Simulation summary

We ran r2SCAN+rVV10 on Pb_Ga (site 2 of 4) in trigonal AsGa₄In₂P₅ in P3m1 (Pb doping level: 25%) (remark: doubtful: the moment doesn't fit the electron count, so bands are partly filled on this k-mesh) and found that its calculated largest energy gap near the Fermi level is 0.225 eV and its calculated gap between the highest occupied and lowest unoccupied levels is 0.000 eV. When H_O (site 3 of 4) in monoclinic O₈Ta₂Zn₃ in C2/c (site fraction 1/16) is calculated with GW (G0W0@r2SCAN), the calculated largest energy gap near the Fermi level is 3.448 eV and the calculated gap between the highest occupied and lowest unoccupied levels is 1.607 eV. Experimentally, undoped O8Ta2Zn3 (C2/c) has a band gap of 4.5 eV (powder, UV-Vis diffuse reflectance). When gamma-MnP₄ is calculated with DD-r2SCANH, the calculated largest energy gap near the Fermi level is 1.170 eV and the calculated gap between the highest occupied and lowest unoccupied levels is 1.170 eV. When MnP4 (monoclinic 8-layer (8L), C2/c) is measured, the band gap is 0.28 eV (single crystal, thermal gap, twice the resistivity activation energy, resistivity vs temperature). When InGa3AlP5 in P1 is calculated with HSE06 hybrid DFT, the calculated largest energy gap near the Fermi level is 2.126 eV and the calculated gap between the highest occupied and lowest unoccupied levels is 2.126 eV. When S substituting for O (6-fold site) in BaMgO2 in P4/nmm (1 in 16) is calculated with HSE06 hybrid DFT, the calculated largest energy gap near the Fermi level is 4.016 eV and the calculated gap between the highest occupied and lowest unoccupied levels is 4.016 eV. We ran r2SCAN0 on substitutional vanadium on the aluminum site in chalcopyrite AlCuS₂ in I-42d (site fraction 1/8) and found that its calculated largest energy gap near the Fermi level is 3.241 eV, its calculated gap between the highest occupied and lowest unoccupied levels is 3.241 eV, its net spin magnetisation per cell is 2 μB and its maximum atom-resolved spin moment is 1.842 μB. In experiments on undoped AlCuS2 (chalcopyrite, I-42d), the band gap is 3.5 eV (direct). When monoclinic Al₂CaO₄ in P2₁/m is calculated with DD-PBE0, the calculated largest energy gap near the Fermi level is 8.413 eV and the calculated gap between the highest occupied and lowest unoccupied levels is 8.413 eV. When tetragonal Br₄CuGa in I-4 is calculated with r2SCAN+rVV10 (remark: doubtful: it relaxed to a cell whose proportions differ from the given one's by over 8%), the calculated largest energy gap near the Fermi level is 2.093 eV and the calculated gap between the highest occupied and lowest unoccupied levels is 2.093 eV.